First-principles data

Compound; Symmetry; Functional; Remark; Result; experiment
K₄InBr₅; I4/m, tetragonal; GAM; -; "mean clamped-ion dielectric constant 3.075; n_avg (long-wavelength limit, mean over directions) 1.754; optical birefringence (extraordinary minus ordinary) 0.081"; -
Y₃ScO; Pm3̄m, cubic; optB86b-vdW; -; V/N 22 Å3/atom; -
ZnSnAsSb; R3m; DFT-r2SCAN; -; V/N 28 Å3/atom; -
SrRu₂O₆; P3̄1m, trigonal; vdW-DF3-opt2; without LO-TO splitting; highest phonon wavenumber at q = 0 (without LO–TO splitting) 648 cm⁻¹; highest zone-centre phonon = 632.5 cm⁻¹ (layered hexagonal, Ru honeycomb, powder, 300 K, polarized Raman)
V₂Fe; Cmcm, orthorhombic; HSE12s; -; calculated band gap Eg 0.0 eV; -
LaPt₄Al₃; R3̄m, rhombohedral; optB88-vdW; -; density of electronic states g(E) within roughly 0.2 eV on either side of the Fermi level 0.279 states/eV per atom; -
VAl; Cmcm, orthorhombic; rSCAN; -; calculated band gap Eg 0.0 eV; -
Ag₉Au; P4/mmm, tetragonal; r2SCAN+SOC; doubtful; density of electronic states g(E) within roughly 0.2 eV on either side of the Fermi level 0.231 states/eV per atom; -